Simulation summary

Ba2MgInGe2 (Pmm2) by DFT-PBEsol → cell volume per atom 30.3 Å³ per atom
wurtzite gallium(III) phosphide (P6<sub>3</sub>mc, No. 186) by HSE06@PBE → computed band gap 2.16 eV; vs lab value: GaP (P63mc): band gap 2.19 eV (nanostructure, film, 10 K, photoluminescence excitation)
ZrC (R3m), neutral Zr interstitial, 28-atom cell, C-rich by DFT (LDA) (remark: doubtful: it includes the strain energy of another functional's geometry) → defect formation enthalpy ΔH<sub>f</sub> 1.91 eV
rhombohedral AuInTe<sub>2</sub> (R3m, No. 160), (11-20) face, film thickness 6.9 Å by DFT-PBE → conduction band minimum below the vacuum level 4.35 eV